crystal; symmetry; case; method; remark; result; measured
ordered In0.2Al0.8N (100); I-4, No. 82; 3.5 Å thin film; HSE; -; calculated lowest direct bandgap 1.452 eV; In0.2Al0.8N (alloy, P63mc): band gap = 4.24 eV (film, along c, 300 K, spectroscopic ellipsometry)
Y3C2; P-3m1; (11-20) surface, 3.6 Å film; r²SCAN; -; work function Φ 2.06 eV; -
CaSn2Bi2; Cmcm; (001) surface, 6.9 Å film; HSE; -; work function Φ 3.75 eV; -
Au1 Nb3; Pm-3n, No. 223; lithium substituting for niobium (Li_Nb), sublattice concentration 1/24; HSE; -; DOS within ~0.4 eV of EF 0.865 states/eV per atom; -
Co3 Ni2 Pd1 (11-20); P3m1, No. 156; 3.8 Å thin film; r²SCAN+rVV10; doubtful: it includes the strain energy of another functional's geometry; surface energy per unit area 2.46 J/m^2; -
Pt3 Sb2 (110); Ibam, No. 72; 11.1 Å thin film; GGA-PBEsol; -; surface energy per unit area 1.52 J/m^2; -
Nb1 S1; P-3m1, No. 164; -; rMS-RPBEl; -; DOS within ~0.4 eV of EF 0.610 states/eV per atom; -
Ba1 Mg2 Si2; I4/mmm, No. 139; yttrium substituting for barium (Y_Ba), sublattice concentration 1/5; GGA-PBEsol; -; energy of substitution 0.48 eV; -
As2 Hf1 Mn1; P-3m1, No. 164; phosphorus substituting for arsenic (P_As) (next to 6 Hf), doped with 25% phosphorus; LDA; -; "DOS within ~0.4 eV of EF 0.543 states/eV per atom; DOS spin polarization near EF -7.76 %; M_tot per cell 5.973 μ_B; largest atomic spin magnetic moment 2.815 μ_B"; -
ordered In0.4Ga0.4Al0.2N (100); C2, No. 5; 14.8 Å thin film; r²SCAN; -; ionisation energy 5.39 eV; -
Al7 Nb5 Ta1; R3m, No. 160; -; GGA-PBEsol; -; volume per atom 16.0 Å³/atom; -
ordered FeSbSe0.25S0.75; P1, No. 1; -; r²SCAN; doubtful; orientationally averaged effective hole mass (harmonic average) 1.157 m₀; -
HfNiSi2; P4/nmm; Zn substituting for Ni, 1 in 8; r²SCAN+rVV10; -; DOS within ~0.4 eV of EF 0.526 states/eV per atom; -
Be1 Ge1 Na2 Se4; I-4, No. 82; silicon substituting for germanium (Si_Ge), sublattice concentration 1/4; SCAN+rVV10; doubtful: it includes the strain energy of another functional's geometry; energy of substitution -0.66 eV; -
Al2 Mn1; Cmcm, No. 63; lead substituting for aluminum (Pb_Al) (next to 6 Al and 6 Mn), sublattice concentration 1/24; GGA-PBEsol; not the ground state; "DOS within ~0.4 eV of EF 0.539 states/eV per atom; DOS spin polarization near EF -30.28 %; M_tot per cell 19.24 μ_B; largest atomic spin magnetic moment 1.844 μ_B"; -
Ag2 Al1 Te3 (010); Cc, No. 9; 19.9 Å thin film; LDA; doubtful: it includes the strain energy of another functional's geometry; surface energy per unit area 0.47 J/m^2; -